Simulation summary

DFT (r2SCAN) run on GaSc5N6 (space group Cm) (remark: doubtful) finished: effective mass of electrons = 0.94 m_0
DFT (r2SCAN) run on AlCdIr2 (space group P4/mmm), with the lattice vectors of Ir2ZnAl finished: avg. NN distance rNN = 2.557 Å, mean distance between the cadmium site and the 8 closest atoms = 2.676 Å
DFT (PBEsol) run on ordered Mg0.5Cd0.5Te (space group P-4m2), external pressure of 1.5 GPa finished: lowest Γ-point phonon frequency excluding acoustic modes (imaginary reported as negative) = 37.13 cm⁻¹, c-axis lattice thermal conductivity at 300 K = 3.304 W m-1 K-1
hybrid DFT (HSE06) run on Ta3Ti2 (space group C2/m) finished: V/N = 17.8 A^3/atom
r2SCAN+D3(BJ) run on magnesium thioaluminate (MgAl2S4) (space group P-42m) finished: static dielectric constant = 6.8
MACE-MPA-0 (machine-learned potential) run on HfMoInN (space group P-3m1) finished: E_f = -0.53 eV atom⁻¹
DFT (PBEsol) run on V2HfS4 (space group Imma) finished: volumetric mass density = 5.888 g/cc, avg. NN distance rNN = 2.419 Å, cell parameter a = 7.834 Å, lattice parameter b = 7.838 Å, lattice parameter c = 7.508 Å, mean distance between the sulfur site and the 7 closest atoms = 2.645 Å
DFT (LDA) run on PtTe (space group R-3m), under uniaxial strain of +2.4% in the [1-100] direction finished: density of electronic states g(E) within roughly 0.2 eV on either side of the Fermi level = 0.474 states/eV per atom, average Fermi velocity = 7.838 10⁵ m/s
MACE-MPA-0+D3(BJ) (machine-learned potential) run on ordered In0.5Ga0.25Al0.25As0.75P0.25 (space group Cm), biaxial ε∥ = -1%, (001) plane (remark: without LO-TO splitting) finished: ω_max(Γ) = 350 cm⁻¹
hybrid DFT (HSE06) run on Be2C3 (space group Pnnm) finished: calculated direct band gap = 3.073 eV
HSE06+D3 run on magnesium metagermanate (MgGeO3) (space group P21/m) finished: calculated direct band gap = 5.405 eV; vs measured: MgGeO3 (Pbca): optical gap = 5.68 eV (polycrystal, 295 K, diffuse reflectance)
DFT (PBEsol) run on NaH3N3C3O3Cl (space group R3m), -0.75% biaxial strain in the (0001) plane (remark: without LO-TO splitting) finished: ω_max(Γ) = 3108 cm⁻¹